At the PBEsol level, MgAuO2 (space group C2/m, No. 12) shows a hole mass (harmonic mean over directions) of 0.552 m_e.
At the PBEsol level, InGa3AsSb3 (space group Cm, No. 8) (under 3 GPa) shows a lowest optical phonon at the zone centre (negative if imaginary) of 39.60 cm⁻¹.
According to HSE06, CuAl3Sb2Te2 (space group P-4m2, No. 115) has a formation energy of -0.4 eV per atom.
At the PBEsol level, LuCuSi (space group P63mc) (+1% biaxial strain in the (0001) plane) shows a volume of 17 Å³ per atom. In experiments on unstrained LuCuSi (P63/mmc), the volume is 17.33 Å³/atom (diffraction).
At the LDA level, Na4SrAs2 (space group R-3m, No. 166) shows a mean electron effective mass of 0.07 electron masses.
At the DD-r²SCANH level, β-TaNO (biaxial ε_∥ = +1%, (001) plane) shows a calculated smallest direct gap of 3.416 eV. When unstrained TaNO (P21/c) is measured, the smallest direct gap is 2.67 eV (powder, optical).
At the r2SCAN level, In2Ga3NAs4 (space group R3m, No. 160) ((0001) in-plane biaxial strain of +3%, no out-of-plane cell relaxation) shows an energy relative to the unstrained cell of 20.72 meV/atom and a mean in-plane stress, positive in tension of 4.627 GPa.
At the optB86b-vdW level, Zr5In (space group P-62m) shows a volume of 22 Å³ per atom.
According to PBEsol, Ag2H6N2IBr (space group Pm, No. 6) has a hole mass (harmonic mean over directions) of 1.563 m_e, a shear modulus (Hill average) of 5.09 GPa, a Young's modulus (Hill average) of 13.03 GPa, a highest zone-centre vibration of the computed cell of 3357 cm⁻¹, an energy of mixing from AgH3NBr and AgH3NI in the P21/m structure of 2.741 meV/atom and a Poisson's ratio (Hill average) of 0.281.
According to r2SCAN, Zr2CO (space group R-3m, No. 166) has a resistivity at 300 K of 17 μΩ cm.
At the PBEsol level, BeTlAlSe4 (space group I-4, No. 82) shows a formation energy of -0.6 eV per atom.
According to PET-OMAD-S (machine-learned potential), PbZnCd2Se2Te2 (space group Cm) has a bulk modulus of 35 GPa.
At the HSE06 level, Sc3SiN (space group P4/mbm) shows a volume of 16 Å³ per atom.
According to r2SCAN, Na2AcLaSe4 (space group P2/m) (on the lattice of Na2AcYSe4) has a static dielectric constant of 13.
At the r2SCAN level, La3Au3SbAs2H3 (space group R3, No. 146) shows a lowest optical phonon at the zone centre (negative if imaginary) of 48.64 cm⁻¹.
According to HSE06, CsLiMnTe2 (space group I-4m2) (+1.6% biaxial strain in the (001) plane) (remark: not the ground state) has a net magnetic moment of 1.0 μB per atom.
According to PBEsol, NbTiC (space group P4/nmm) has a density of states within about 0.2 eV of the Fermi level of 0.728 states/eV per atom, a shear modulus (Hill average) of 112.2 GPa, a Young's modulus (Hill average) of 284.6 GPa, an elastic constant C11 of 373.6 GPa, an elastic constant C12 of 202.5 GPa and an elastic constant C13 of 114.6 GPa.
According to HSE06, HfAg5 (space group P4/mmm, No. 123) (biaxial ε_∥ = +1%, (001) plane) (remark: doubtful) has an energy relative to the unstrained cell of 1.230 meV/atom.
According to PBEsol, Si3Ge7 (space group R3m, No. 160) ((0001) in-plane biaxial strain of +2%, no out-of-plane cell relaxation) (remark: doubtful: the gap is so narrow that the bands may be crossed or inverted) has a calculated smallest direct gap of 0.081 eV.
According to r2SCAN, ZnGa4P4S (space group R3m, No. 160) has a calculated band gap of 1.8 eV.
According to HSE06, Ag3VS3Se (space group R3m, No. 160) has a formation energy of -0.5 eV per atom.
According to r²SCAN+D3(BJ), Te4O9 (space group R-3) has a formation energy of -1.1 eV per atom.
According to LAK, CuAl2Se4 (space group P-42m) has a calculated band gap of 0.0 eV.
At the PBEsol+SOC level, RuCo5 (space group Cmmm, No. 65) shows a density of states within about 0.2 eV of the Fermi level of 1.564 states/eV per atom, a largest spin moment on one atom of 1.591 μB and a largest orbital moment on one atom, in size of 0.080 μB.